{"compound": "rhombohedral GaO4TlZn", "space_group": "R3m, #160", "method": "SCAN", "mean electron effective mass [m_e]": 0.16}
{"compound": "rhombohedral aluminum sulfide", "space_group": "R-3c, #167", "system": "ε_biax = -1.5% in the (0001) plane", "method": "PBE", "static dielectric constant": 15.1}
{"compound": "trigonal InN3Sc2", "space_group": "P-3m1, #164", "method": "HSEsol", "calculated smallest direct gap [eV]": 3.342}
{"compound": "monoclinic Al2In2OS5", "space_group": "C2, #5", "system": "+1% uniaxial strain parallel to [100]", "method": "PBEsol", "mean electron effective mass [m_e]": 0.14}
{"compound": "CdPbO2", "space_group": "P21/m", "system": "on the lattice of CdSnO2", "method": "PBE+D3(BJ)", "mean electron effective mass [m_e]": 0.30}
{"compound": "SrSnS3", "space_group": "Pnma", "system": "+1.5% uniaxial strain along [100]", "method": "MACE-MPA-0 (machine-learned potential)", "energy relative to the unstrained cell [meV/atom]": 0.408, "uniaxial stress, positive in tension [GPa]": 0.354}
{"compound": "cubic zinc selenide", "system": "ε_biax = +3% in the (111) plane", "method": "PBE+D3(BJ)", "calculated band gap [eV]": 1.00, "measured": "unstrained ZnSe (F-43m): band gap = 2.6 eV (0 K)"}
{"compound": "S2Se2SiSn", "system": "free-standing 2D crystal, strained +6% along both in-plane axes", "method": "r²SCAN", "mean distance to the nearest neighbour [Å]": 2.496, "height between the outermost atoms [Å]": 2.771, "shortest distance from Sn to its first shell of neighbours [Å]": 2.641, "longest distance from Sn to its first shell of neighbours [Å]": 2.730}
{"compound": "trigonal AlAs2In2P", "space_group": "P3m1, #156", "method": "PET-OMAD-S (machine-learned potential)", "lowest optical phonon at the zone centre (negative if imaginary) [cm⁻¹]": 43.29}
{"compound": "rhombohedral N7Ti4V2Zr", "space_group": "R3m, #160", "method": "PET-OMat-S (machine-learned potential)", "lowest optical phonon at the zone centre (negative if imaginary) [cm⁻¹]": 90.87}
{"compound": "rock-salt ZrC", "space_group": "Fm-3m", "method": "LDA", "volume [Å³/atom]": 12.4, "measured": "volume = 12.98 Å³/atom (298 K, diffraction)"}
{"compound": "tetragonal Ru2TaTi", "space_group": "P4/mmm, #123", "method": "PBE", "density of states within about 0.2 eV of the Fermi level [states/eV per atom]": 0.838, "mean Fermi velocity [10⁵ m/s]": 3.146}
{"compound": "matlockite (ClFPb)", "system": "external pressure of 6 GPa", "method": "PBEsol", "hole mass (harmonic mean over directions) [m_e]": 0.786, "melting point [K]": 1236, "measured": "ClFPb (ClFPb type, P4/nmm) at ambient pressure: melting point = 874 K"}
{"compound": "tetragonal FePt3", "space_group": "P4/mmm, #123", "method": "PW91", "net magnetic moment [μB/atom]": 0.00, "measured": "Fe0.25Pt0.75 (alloy, Fm-3m): saturation moment per atom = 0.94 μB (4.2 K, magnetization)"}
{"compound": "trigonal CdCuInO3", "space_group": "P3m1, #156", "method": "r²SCAN+D3(BJ)", "density of states within about 0.2 eV of the Fermi level [states/eV per atom]": 0.365}
{"compound": "orthorhombic Al10Ba10InSb", "space_group": "Pmm2, #25", "method": "r²SCAN", "volume [Å³/atom]": 32.6}
{"compound": "monoclinic O4TiV", "space_group": "Pc, #7", "system": "ε_biax = -3% in the (010) plane", "method": "PET-OMat-S (machine-learned potential)", "energy relative to the unstrained cell [meV/atom]": 17.37, "mean in-plane stress, positive in tension [GPa]": -8.472}
{"compound": "GaAlNP", "space_group": "Pmm2", "system": "+1.5% uniaxial strain along [100]", "method": "PBE", "remark": "doubtful", "density of states within about 0.2 eV of the Fermi level [states/eV per atom]": 0.030}
{"compound": "orthorhombic NbO8Ti3", "space_group": "Pmm2, #25", "system": "+4.5% [010]/[100] shear strain", "method": "MACE-MPA-0 (machine-learned potential)", "energy relative to the unstrained cell [meV/atom]": 2.683, "shear stress [GPa]": 1.057}
{"compound": "monoclinic CdMgO6Zn4", "space_group": "Cm, #8", "method": "PBE", "formation energy [eV/atom]": -1.56}
{"compound": "monoclinic Mn2SeTe", "space_group": "P2/m, #10", "system": "+3% strain along the [001] axis, no transverse cell relaxation", "method": "PBE", "largest spin moment on one atom [μB]": 4.100, "energy relative to the unstrained cell [meV/atom]": 5.610, "uniaxial stress, positive in tension [GPa]": 2.969}
{"compound": "InBGaAl2As5", "space_group": "R3m", "method": "PBEsol", "calculated band gap [eV]": 0.00}
{"compound": "zinc-blende copper(I) chloride", "system": "initial structure: zinc blende", "method": "LDA", "remark": "doubtful: it includes the strain energy of another functional's geometry", "energy relative to the wurtzite structure [meV/atom]": -0.33}
{"compound": "Pd2NiSi6", "space_group": "I4/mmm", "method": "PET-OMat-S (machine-learned potential)", "elastic constant C11 [GPa]": 159.4, "elastic constant C12 [GPa]": 103.0, "elastic constant C13 [GPa]": 119.5, "elastic constant C33 [GPa]": 146.3, "elastic constant C44 [GPa]": -2.78}
{"compound": "cubic BaSnO3", "space_group": "Pm-3m", "method": "GW (G0W0@PBE)", "calculated band gap [eV]": 2.16, "measured": "band gap = 3.0 eV (cubic perovskite, indirect, approximate)"}
{"compound": "MoSe4W", "system": "free-standing 2D crystal, strained +4.5% along both in-plane axes", "method": "LDA", "electron affinity [eV]": 4.48}
{"compound": "W3ReO12", "space_group": "P4/mmm", "method": "SevenNet-l3i5 (machine-learned potential)", "bulk modulus [GPa]": 225}
{"compound": "tetragonal BiGeSbSe4", "space_group": "I-4m2, #119", "method": "PBE", "formation energy [eV/atom]": -0.20}
{"compound": "normal spinel magnesium orthostannate", "space_group": "Fd-3m, #227", "method": "r²SCAN", "bulk modulus [GPa]": 158}
{"compound": "monoclinic InSbTe3", "space_group": "Cc, #9", "method": "HSE06@PBE", "calculated smallest direct gap [eV]": 1.141}
{"compound": "NbW2", "space_group": "I4/mmm", "system": "+1.6% biaxial strain in the (001) plane", "method": "r²SCAN", "density of states within about 0.2 eV of the Fermi level [states/eV per atom]": 0.403}
{"compound": "InScO3", "space_group": "R3c", "method": "PBE", "calculated band gap [eV]": 2.89}